Computed values

[vdW-DF-C09] orthorhombic PdCd [#51] (remark: doubtful): V/N = 16.6 Å³ per atom; vs measured: PdCd (P4/mmm): volume 16.64 Å³/atom (diffraction)